Computed values

Task: estimate the r²SCAN result for a perovskite CaCoH3(211) slab.
Answer: surface formation energy 1.19 J m⁻²

Q: What does GW (G₀W₀@r2SCAN) give for chalcopyrite magnesium silicon phosphide (start: r²SCAN)?
A: The computed band gap is 2.34 eV.
When it is measured, the band gap is 2.2 eV.

Q: What does Boltzmann equation in r2SCAN+rVV10 give for rhombohedral antimony triselenide (temperature: 300)?
A: The mode-averaged phonon linewidth normalized by frequency at 300 K in r2SCAN with van der Waals corrections is 11.3 %.

Task: estimate the r²SCAN result for MgSb2O4 (P4_2/mbc).
Answer: formation enthalpy -1.91 eV atom⁻¹

Task: estimate the r²SCAN result for UNi3 (P6_3/mmc).
Answer: site magnetic moment (max.) 1.56 μ_B, J_s 0.40 T, unsigned degree of spin polarisation at E_F 72 % and energy change from FM to the most stable non-FM ordering 17 meV per magnetic atom

Q: What does r²SCAN give for Ag2InAlSe4 (I-4)?
A: The optical dielectric constant calculated with r2SCAN is 6.95.

Task: estimate the r2SCAN+rVV10 result for rock-salt ScS (Fm-3m).
Answer: mass per unit volume 3.65 g/cm^3, E_coh per atom 5.78 eV atom⁻¹ and electronic DOS g(E_F) 0.503 per eV per atom
Experiment gives ScS (Fm-3m) a density of 3.59 g/cm³ (pycnometry).

Q: What does r²SCAN give for K4In3GaP4 (Pm)?
A: The net magnetic moment μ is 0.00 Bohr magnetons per atom.

Task: estimate the HSE06, on the structure from r2SCAN+rVV10, of the electrons alone, at long wavelengths result for germanium monotelluride (P6_3mc).
Answer: birefringence at the HSE06 level 0.966 and HSE06 refractive index 2.761
When GeTe (distorted rock-salt, R3m) is measured, the refractive index is 6 (electronic part, low-frequency (long-wavelength) limit).

Q: What does r²SCAN give for the (100) surface of MgSc2O4 (Fd-3m)?
A: The surface formation energy is 1.30 J m⁻².

Q: What does HSE06 give for alpha-quartz germania (P3_221)?
A: The computed band gap is 5.48 eV.
Measurements on GeO2 (P3221) find a band gap of 6.6 eV (hexagonal, quartz type).

Q: What does r²SCAN give for Ba3SiO (P6_3/m)?
A: The formation enthalpy is -1.36 eV atom⁻¹.

Task: estimate the r²SCAN result for Si26C27P (F-43m).
Answer: elastic shear modulus 194 GPa and modulus of elasticity 453 GPa

Q: What does r²SCAN give for Sc2SbS (Pnma)?
A: The formation enthalpy is -1.63 eV atom⁻¹.

Q: What does HSE06 give for AuScTe2 (R3m)?
A: The formation enthalpy is -0.89 eV atom⁻¹.

Task: estimate the r²SCAN result for V3GaC2 (P6_3/mmc).
Answer: elastic shear modulus 152 GPa and modulus of elasticity 370 GPa